At the rev-vdW-DF2 level, TiMoS₂Te₂ (space group No. 156) shows a density of states N(E) averaged over approximately E_F ± 0.2 eV of 0.487 states/eV per atom. According to DFT-LDA, WRe₃O₁₂ (space group No. 25) has an atomic volume of 12 Å^3/atom. At the GGA-PBEsol level, cubic perovskite PbSnO₃ shows a formation enthalpy of -1.5 eV per atom. According to PET-OMat-S (machine-learned potential), TiWO₅ (space group No. 6) (at 2.5 GPa) has an atomic volume of 12 Å^3/atom. According to revPBE, MoCoSi (space group No. 216) (-3% biaxial strain in the (001) plane) has a magnetic moment per atom of 0.2 μ_B/atom. At the GGA-PBE level, MgCr₄S₈ (space group No. 160) shows a spin polarization near E_F of 88.97 % and a largest atomic spin magnetic moment of 2.799 μB. At the rev-vdW-DF2 level, Sc₂Se₂Te (space group No. 160) shows an atomic volume of 25 Å^3/atom. According to GGA-PBEsol, Ru₃Rh (space group No. 221) (+2% biaxial strain in the (110) plane) (remark: without LO-TO splitting) has a highest phonon wavenumber at q = 0 (without LO–TO splitting) of 197 cm^-1. At the SCAN level, NiFe (space group No. 166) shows a density of states N(E) averaged over approximately E_F ± 0.2 eV of 0.812 states/eV per atom, a ⟨v_F⟩ of 3.959 10⁵ m/s, a spin polarization near E_F of -67.73 % and a largest atomic spin magnetic moment of 2.796 μB. Experiment gives NiFe (alloy, Fm-3m) an ordered moment of 2.6 μB (for Fe, neutron diffuse scattering). According to rSCAN, L12 LuAl₃ has an atomic volume of 18 Å^3/atom. According to GGA-PBEsol, CuInSn₂O₆ (space group No. 38) has a formation enthalpy of -1.1 eV per atom. At the rSCAN level, orthorhombic Li₂NiO₂ shows a calculated direct gap E_g,dir of 1.601 eV.